At the r²SCAN with independent particles and HSE06's gap level, Pb3(BO3)2 (C2/m) shows a Abbe number of 22.3, a spread of the onset of absorption between polarisations of 0.26 eV, an electronic permittivity by independent particles of 4.05, a limiting solar efficiency of a film 500 nm thick of 0.0 % and an absorption coefficient at 589 nm of 0.00 per μm.
At the r²SCAN with independent particles and HSE06's gap level, cubic barium zinc tungsten oxide Ba2ZnWO6 (Fm-3m) shows a Abbe number of 28.7, a spread of the onset of absorption between polarisations of 0.00 eV, an electronic permittivity by independent particles of 4.52, a limiting solar efficiency of a film 500 nm thick of 0.0 % and an absorption coefficient at 589 nm of 0.00 per μm.
According to r²SCAN+U with independent particles and r²SCAN+U's gap, tetragonal sodium iron oxide NaFeO2 (P41212) has a Abbe number of 11.4, a spread of the onset of absorption between polarisations of 0.04 eV, an electronic permittivity by independent particles of 3.65, an absorption coefficient at 589 nm of 0.00 per μm and a limiting solar efficiency of a film 30 nm thick of 0.46 %.
At the r²SCAN with independent particles and HSE06's gap level, hexagonal Sc2O2S (P63/mmc) shows a Abbe number of 19.5, a spread of the onset of absorption between polarisations of 0.48 eV, an electronic permittivity by independent particles of 5.55, a limiting solar efficiency of a film 500 nm thick of 0.2 % and an absorption coefficient at 589 nm of 0.00 per μm.
At the r²SCAN with independent particles and HSE06's gap level, alpha-cristobalite GeO2 shows a Abbe number of 51.3, a spread of the onset of absorption between polarisations of 0.20 eV, an electronic permittivity by independent particles of 2.69, a limiting solar efficiency of a film 500 nm thick of 0.0 % and an absorption coefficient at 589 nm of 0.00 per μm. When GeO2 (P42/mnm) is measured, the electronic permittivity is 4.1 (in the basal plane).
According to r²SCAN with independent particles and HSE06's gap, GdInO3 (P63cm) has a Abbe number of 28.7, a spread of the onset of absorption between polarisations of 0.21 eV, an electronic permittivity by independent particles of 3.91, a limiting solar efficiency of a film 30 nm thick of 0.027 % and an absorption coefficient at 589 nm of 0.00 per μm.
At the r²SCAN+rVV10 with independent particles and HSE06's gap level, MnIn2F6 (Imma) shows a Abbe number of 24.1, a spread of the onset of absorption between polarisations of 0.15 eV, an electronic permittivity by independent particles of 2.48 and an absorption coefficient at 589 nm of 0.00 per μm.
At the r²SCAN with independent particles and HSE06's gap level, tetragonal lithium aluminum telluride LiAlTe2 (I-42d) shows a Abbe number of 11.6, a spread of the onset of absorption between polarisations of 0.15 eV, an electronic permittivity by independent particles of 5.75, a limiting solar efficiency of a film 500 nm thick of 0.7 % and an absorption coefficient at 589 nm of 0.00 per μm.
At the r²SCAN with independent particles and HSE06's gap level, Ga3Sc2La3O12 garnet shows a Abbe number of 43.3.
At the r²SCAN with independent particles and HSE06's gap level, orthorhombic Cs2P2S6 (Immm) shows a Abbe number of 14.7, a spread of the onset of absorption between polarisations of 0.29 eV, an electronic permittivity by independent particles of 4.15, a limiting solar efficiency of a film 500 nm thick of 4.1 % and an absorption coefficient at 589 nm of 0.00 per μm.
At the r²SCAN with independent particles and HSE06's gap level, Rh2O3(II)-type Al2O3 shows a Abbe number of 88.6, a spread of the onset of absorption between polarisations of 0.18 eV, an electronic permittivity by independent particles of 3.03, a limiting solar efficiency of a film 500 nm thick of 0.0 % and an absorption coefficient at 589 nm of 0.00 per μm. When Al2O3 (amorphous) is measured, the electronic permittivity is 3.2.
According to r²SCAN with independent particles and HSE06's gap, monoclinic Bi2S3O12 (C2/c) has a Abbe number of 41.1, a spread of the onset of absorption between polarisations of 0.06 eV, an electronic permittivity by independent particles of 3.06, a limiting solar efficiency of a film 500 nm thick of 0.0 % and an absorption coefficient at 589 nm of 0.00 per μm.
According to an independent-particle absorption spectrum (r²SCAN, shifted to HSE06's gap), tetragonal copper gallium chloride CuGaCl4 (P-42c) has a Abbe number of 31.7, a long-wave birefringence by independent particles of 0.020, a spread of the onset of absorption between polarisations of 0.05 eV, a long-wave refractive index by independent particles of 1.77, an electronic permittivity by independent particles of 3.13 and a calculated height of the onset of absorption above the band gap of 0.10 eV.
According to r²SCAN+U with independent particles and r²SCAN+U's gap, Ni2SiO4 (Fd-3m) has a Abbe number of 26.8, an electronic permittivity by independent particles of 3.90, an absorption coefficient at 589 nm of 0.00 per μm and a limiting solar efficiency of a film 50 nm thick of 0.0 %.
At the r²SCAN with independent particles and HSE06's gap level, La2Ti2O7 (Cmc21) shows a Abbe number of 29.7, a spread of the onset of absorption between polarisations of 0.12 eV, an electronic permittivity by independent particles of 4.69, a limiting solar efficiency of a film 500 nm thick of 0.0 % and an absorption coefficient at 589 nm of 0.00 per μm.
At the r²SCAN+rVV10 with independent particles and G0W0's gap level, tetragonal magnesium zinc telluride MgZn4Te5 (I-4) shows a Abbe number of 10.5, a spread of the onset of absorption between polarisations of 0.00 eV, an electronic permittivity by independent particles of 6.57, a limiting solar efficiency of a film 30 nm thick of 1.4 % and an absorption coefficient at 589 nm of 0.00 per μm.
According to r²SCAN+U with independent particles and r²SCAN+U's gap, Cs2NiO2 (I4/mmm) has a Abbe number of 7.6, a spread of the onset of absorption between polarisations of 0.06 eV, an electronic permittivity by independent particles of 3.50, an absorption coefficient at 589 nm of 0.00 per μm and a limiting solar efficiency of a film 50 nm thick of 2.4 %.
According to r²SCAN with independent particles and HSE06's gap, orthorhombic magnesium zinc sulfide MgZnS2 (Pna21) has a Abbe number of 22.1, a spread of the onset of absorption between polarisations of 0.03 eV, an electronic permittivity by independent particles of 4.47, a limiting solar efficiency of a film 500 nm thick of 0.0 % and an absorption coefficient at 589 nm of 0.00 per μm.
According to r²SCAN with independent particles and HSE06's gap, wurtzite-derived MgGeN2 has a Abbe number of 31.4, a spread of the onset of absorption between polarisations of 0.24 eV, an electronic permittivity by independent particles of 4.37, a limiting solar efficiency of a film 500 nm thick of 0.0 % and an absorption coefficient at 589 nm of 0.00 per μm.
According to r²SCAN with independent particles and HSE06's gap, hexagonal Ca3SbBO3 (P63/mmc) has a Abbe number of 8.2, a spread of the onset of absorption between polarisations of 0.01 eV, an electronic permittivity by independent particles of 5.06, a limiting solar efficiency of a film 500 nm thick of 2.4 % and an absorption coefficient at 589 nm of 0.00 per μm.
According to r²SCAN with independent particles and HSE06's gap, tetragonal MgSr2Ge2O7 (P-421m) has a Abbe number of 50.2, a spread of the onset of absorption between polarisations of 0.21 eV, an electronic permittivity by independent particles of 2.83, a limiting solar efficiency of a film 500 nm thick of 0.0 % and an absorption coefficient at 589 nm of 0.00 per μm.
At the r²SCAN+rVV10 with independent particles and HSE06's gap level, tetragonal Mg2TeSe (P-4m2) shows a Abbe number of 14.2, a spread of the onset of absorption between polarisations of 0.11 eV, an electronic permittivity by independent particles of 4.80, a limiting solar efficiency of a film 500 nm thick of 4.5 % and an absorption coefficient at 589 nm of 0.00 per μm.
According to r²SCAN with independent particles and HSE06's gap, Zn5SeS4 (I-4m2) has a Abbe number of 17.9, a spread of the onset of absorption between polarisations of 0.08 eV, an electronic permittivity by independent particles of 5.40, a limiting solar efficiency of a film 500 nm thick of 2.8 % and an absorption coefficient at 589 nm of 0.00 per μm.
According to r²SCAN+U with independent particles and r²SCAN+U's gap, cubic V2HfO7 (Pa-3) has a Abbe number of 9.5, a spread of the onset of absorption between polarisations of 0.00 eV, an electronic permittivity by independent particles of 4.21, an absorption coefficient at 589 nm of 0.00 per μm and a limiting solar efficiency of a film 50 nm thick of 1.5 %.
At the r²SCAN+rVV10 with independent particles and HSE06's gap level, rhombohedral TaLiTeO6 (R3) shows a Abbe number of 31.6, a spread of the onset of absorption between polarisations of 0.01 eV, an electronic permittivity by independent particles of 4.08, a limiting solar efficiency of a film 500 nm thick of 0.0 % and an absorption coefficient at 589 nm of 0.00 per μm.
According to r²SCAN with independent particles and G0W0's gap, tetragonal Mg4Te3Se (P-4m2) has a Abbe number of 19.7, a spread of the onset of absorption between polarisations of 0.10 eV, an electronic permittivity by independent particles of 4.49, a limiting solar efficiency of a film 30 nm thick of 0.0 % and an absorption coefficient at 589 nm of 0.00 per μm.
According to r²SCAN with independent particles and HSE06's gap, monoclinic lead titanium oxide Pb2Ti3O8 (C2/m) has a Abbe number of 18.4, a spread of the onset of absorption between polarisations of 0.20 eV, an electronic permittivity by independent particles of 5.06, a limiting solar efficiency of a film 500 nm thick of 0.5 % and an absorption coefficient at 589 nm of 0.00 per μm.
According to r²SCAN+U with independent particles and r²SCAN+U's gap, wolframite-type WNiO4 has a Abbe number of 12.8, a spread of the onset of absorption between polarisations of 0.06 eV, an electronic permittivity by independent particles of 5.67, an absorption coefficient at 589 nm of 0.00 per μm and a limiting solar efficiency of a film 30 nm thick of 0.89 %.
According to r²SCAN with independent particles and HSE06's gap, trigonal SrGeTeO6 (P312) has a Abbe number of 52.3, a spread of the onset of absorption between polarisations of 0.11 eV, an electronic permittivity by independent particles of 3.15, a limiting solar efficiency of a film 500 nm thick of 0.0 % and an absorption coefficient at 589 nm of 0.00 per μm.
According to r²SCAN with independent particles and HSE06's gap, monoclinic Ga4LiNa3Si8O24 (P2) has a Abbe number of 74.9, a spread of the onset of absorption between polarisations of 0.53 eV, an electronic permittivity by independent particles of 2.75, a limiting solar efficiency of a film 500 nm thick of 0.0 % and an absorption coefficient at 589 nm of 0.00 per μm.
According to r²SCAN with independent particles and G0W0's gap, orthorhombic Ga2MgGeN4 (Pmn21) has a Abbe number of 31.6, a spread of the onset of absorption between polarisations of 0.10 eV, an electronic permittivity by independent particles of 4.52, a limiting solar efficiency of a film 500 nm thick of 0.0 % and an absorption coefficient at 589 nm of 0.00 per μm.
According to r²SCAN+rVV10 with independent particles and HSE06's gap, chalcopyrite AlAgS2 has a Abbe number of 18.8, a spread of the onset of absorption between polarisations of 0.28 eV, an electronic permittivity by independent particles of 5.19, a limiting solar efficiency of a film 500 nm thick of 2.0 % and an absorption coefficient at 589 nm of 0.00 per μm.